Computed values

Ga₁₆Y₇Sb (Cm) by DFT (r2SCAN) -> volume 21.3 Å³/atom
β-MoO₃ by r²SCAN+U -> volume 13.2 Å³/atom; vs measured: MoO3 (Pnma): volume 12.69 Å³/atom (diffraction)
Co5PtAu6O12 (P-31m) by r²SCAN+U -> volume 12.3 Å³/atom
Ca4GeSeS4 (P21/m) by r²SCAN+rVV10 -> volume 22.8 Å³/atom
Sc₈MgSiS₁₀ (P-1) by DFT (r2SCAN) -> volume 19.8 Å³/atom
HfCu₂I₆ (P-3) by r²SCAN+D4 -> volume 34.7 Å³/atom
cristobalite-type PON (I2₁2₁2₁) by DFT (r2SCAN) -> volume 12.4 Å³/atom
GaO (P-6m2) by rev-vdW-DF2 -> volume 13.4 Å³/atom